Computed values

As measured, InTe (Fm-3m) has a bulk modulus of 69.7 GPa (6-coordinate).
Q: What does r2SCAN+rVV10 give for InTe (Fm-3m)?
A: The bulk modulus is 49 GPa.

Task: estimate the r2SCAN result for Mn2Fe3B2 (I41/amd).
Answer: bulk modulus 187 GPa

Task: estimate the r2SCAN result for Sc6Cd2N (Fm-3m).
Answer: bulk modulus 79 GPa

Task: estimate the r2SCAN result for Ta6C5 (C2/m).
Answer: bulk modulus 286 GPa

Task: estimate the PBEsol result for LiGa2VN4 (Pmn21).
Answer: bulk modulus 139 GPa

Task: estimate the r2SCAN result for Ca4Bi2O9 (R32).
Answer: bulk modulus 97 GPa

Task: estimate the r2SCAN result for Sc2NbWC3H (R-3m).
Answer: bulk modulus 206 GPa

Task: estimate the r2SCAN result for Ta3WCN3 (Pmm2).
Answer: bulk modulus 370 GPa

In the lab, BeAl2O4 (Pnma) shows a bulk modulus of 242 GPa (high-pressure X-ray diffraction).
Q: What does r2SCAN give for BeAl2O4 (Pnma)?
A: The bulk modulus is 236 GPa.

Task: estimate the r2SCAN result for KY3ThCoNi2C9 (Pmn21).
Answer: bulk modulus 101 GPa

Task: estimate the r2SCAN result for BeGa2SiAs4 (I-4).
Answer: bulk modulus 78 GPa

Q: What does r2SCAN+rVV10 give for MoTe3O12 (P-1)?
A: The bulk modulus is 104 GPa.

Task: estimate the r2SCAN result for LiHo2Pt3 (C2/m).
Answer: bulk modulus 118 GPa

Q: What does r2SCAN give for Ta4Ni4B3 (P-6m2)?
A: The bulk modulus is 256 GPa.

Q: What does r2SCAN give for Ti3Ta5C4 (P21)?
A: The bulk modulus is 234 GPa.

Q: What does r2SCAN give for Y2Hf2Cu2O (I4/mmm)?
A: The bulk modulus is 111 GPa.

Q: What does r2SCAN give for InZr2SbTe2 (P-4m2)?
A: The bulk modulus is 87 GPa.

Q: What does r2SCAN give for Mg4Zn4TeS7 (F-43m)?
A: The bulk modulus is 64 GPa.

Task: estimate the r2SCAN result for Cd9O2S7 (P-4m2).
Answer: bulk modulus 69 GPa

Q: What does r2SCAN give for ZrNb2AlC2 (P63/mmc)?
A: The bulk modulus is 194 GPa.

Task: estimate the r2SCAN result for Sc3ZnO (Pm-3m).
Answer: bulk modulus 109 GPa

Task: estimate the r2SCAN result for ZrTaB4 (P6/mmm).
Answer: bulk modulus 278 GPa

Task: estimate the r2SCAN result for Na4AlSi7ON11 (P31).
Answer: bulk modulus 190 GPa

Task: estimate the r2SCAN result for ZnSiTeO6 (P312).
Answer: bulk modulus 165 GPa

Q: What does r2SCAN give for Mg6Zn2TeSe2S5 (P-4m2)?
A: The bulk modulus is 58 GPa.

Q: What does r2SCAN give for NbW9 (Cmmm)?
A: The bulk modulus is 304 GPa.

Q: What does r2SCAN+rVV10 give for Tl3Ga5O12 (Cm)?
A: The bulk modulus is 141 GPa.

Task: estimate the r2SCAN result for Nb2BS MAX phase.
Answer: bulk modulus 191 GPa

Q: What does r2SCAN give for LuMo2SiC (Cmcm)?
A: The bulk modulus is 170 GPa.

Task: estimate the r2SCAN result for double perovskite NaCa2IO6.
Answer: bulk modulus 88 GPa

Q: What does r2SCAN give for Ti2NbC3 (Pnma)?
A: The bulk modulus is 281 GPa.

Task: estimate the r2SCAN result for Sc5HfN5 (C2/m).
Answer: bulk modulus 193 GPa